HSE06 run on cubic MnGe₄ (Im3̄m) finished: bulk modulus = 67 GPa
MGGAC run on monoclinic MoGeO₂ (C2/m), ε_biax = -2% in the (010) plane finished: density of states within about 0.2 eV of the Fermi level = 0.331 states/eV per atom, mean Fermi velocity = 6.553 10⁵ m/s
MGGAC run on monoclinic RuGe₂ (C2/m), at a pressure of 5 GPa (remark: doubtful: the average over energy may be far from the value at the Fermi level itself, and can even change the other way) finished: density of states within about 0.2 eV of the Fermi level = 0.151 states/eV per atom
r²SCAN run on tetragonal chromium monophosphide (I4₁md) finished: density of states within about 0.2 eV of the Fermi level = 0.883 states/eV per atom, mean Fermi velocity = 2.481 10⁵ m/s
GGA-PBEsol run on trigonal CGe₂Si₅ (P3m1) finished: volume = 18.3 Å³/atom
r²SCAN+D3(BJ) run on orthorhombic K₂MgH₃F (Immm), ε_biax = -1% in the (001) plane finished: energy relative to the unstrained cell = 0.769 meV/atom, mean in-plane stress, positive in tension = -0.830 GPa
GGA-PBEsol run on monoclinic Hg₂Cd₄TeSSe₄ (Cm) finished: volume = 28.7 Å³/atom
r²SCAN run on Ca2CuGa (Fm-3m) finished: density = 3.813 g/cm³, mean distance to the nearest neighbour = 3.114 Å, lattice constant a = 7.191 Å, mean distance from the Cu site to its 8 nearest neighbours = 3.114 Å
WC run on tetragonal MnCu (P4/mmm), lattice fixed to that of MnPd finished: density of states within about 0.4 eV of the Fermi level = 0.687 states/eV per atom, largest spin moment on one atom = 3.499 μB
rVV10 run on trigonal PtSnS₂Te₂ (P3m1) (remark: doubtful: it relaxed to a cell whose proportions differ from the given one's by over 8%) finished: bulk modulus = 43 GPa
GFN1-xTB (tight binding) run on trigonal In₃Al₃P₅Bi (P3m1) finished: volume = 25.7 Å³/atom
LDA run on trigonal NaPdO₆Br (P312) finished: formation energy = -0.60 eV/atom
EAM (force field) run on PtCo2Pd (P4mm) finished: volume = 13.0 Å³/atom
PET-OMat-S (machine-learned potential) run on tetragonal AuInTe₂ (I4̄2d) finished: formation energy = -0.25 eV/atom
LDA run on monoclinic V₂MoTe₆ (C2/m) (remark: doubtful) finished: density of states within about 0.2 eV of the Fermi level = 0.432 states/eV per atom
HSE06 run on trigonal ZrTa₃Al₂C₂ (P3m1) finished: calculated band gap = 0.00 eV
GGA-PBEsol run on tetragonal Cd₂GeSiP₄ (I4̄) finished: electron effective mass = 0.24 m_e
GGA-PBEsol run on Sc2In2AlN5 (R3m), at 8 GPa finished: volume = 10.8 Å³/atom
GGA-PBEsol run on rhombohedral GdAgO₂ (R3̄m) finished: volume = 16.8 Å³/atom
GGA-PBEsol run on tetragonal Ti₄PtZn (P4/mmm) (remark: without LO-TO splitting) finished: highest zone-center phonon = 313 cm-1
MACE-MPA-0 (machine-learned potential) run on trigonal KRhS₂ (P3̄m1) finished: formation energy = -0.73 eV/atom
EAM (force field) run on cubic TaCo₂Al (Fm3̄m), ε_biax = -1.5% in the (001) plane (remark: without LO-TO splitting) finished: highest zone-center phonon = 280 cm-1
r²SCAN+D3(BJ) run on orthorhombic TeSe₃O₈ (Ama2), -3% strain along the [010] axis, no transverse cell relaxation finished: lowest optical phonon at the zone centre (negative if imaginary) = 31.45 cm⁻¹
OFR2 run on tetragonal CoPdPt₂N (P4/mmm) finished: volume = 12.9 Å³/atom
GGA-PBEsol run on orthorhombic GaAlP₂ (Pmn2₁) (remark: without LO-TO splitting) finished: highest zone-center phonon = 435 cm-1
HSE06 run on rhombohedral Al₃GaSb₃P (R3m) finished: formation energy = -0.32 eV/atom
mTASK run on orthorhombic In₂GaAl₂As₅ (Imm2) finished: hole mass (harmonic mean over directions) = 0.208 m_e
PET-OMat-S (machine-learned potential) run on hexagonal MgZnSSe (P6₃mc) finished: mean lattice thermal conductivity at 300 K = 11.62 W/(m K), lattice thermal conductivity across the c axis at 300 K = 13.45 W/(m K), lattice thermal conductivity along the c axis at 300 K = 7.959 W/(m K), mean lattice thermal conductivity at 300 K with a single isotope of each element = 12.12 W/(m K)
HSEsol+SOC run on purple plague (AuAl2) (Fm-3m), -0.5% biaxial strain in the (111) plane finished: volume = 17.6 Å³/atom [lab value: unstrained AuAl2 (Fm-3m): volume = 18.00 Å³/atom (diffraction)]
r²SCAN run on cubic Ag₇Sn (Fm3̄m) finished: lattice constant a = 8.318 Å, density = 10.09 g/cm³, mean distance to the nearest neighbour = 2.941 Å, shortest distance from Ag to its first shell of neighbours = 2.941 Å, longest distance from Ag to its first shell of neighbours = 2.941 Å
r²SCAN run on fcc iridium (Fm3̄m), -1.5% [111] uniaxial strain finished: volume = 14.1 Å³/atom [lab value: unstrained Ir (Fm-3m): volume = 14.15 Å³/atom (diffraction)]
r²SCAN run on Pd5AgS (P4/mmm) finished: resistivity from phonons at 300 K (in the basal plane) = 21.42 μΩ cm, resistivity from phonons at 300 K (along c) = 15.88 μΩ cm, electron-phonon coupling constant λ = 0.282, electrons' mean free path at 300 K = 8.355 nm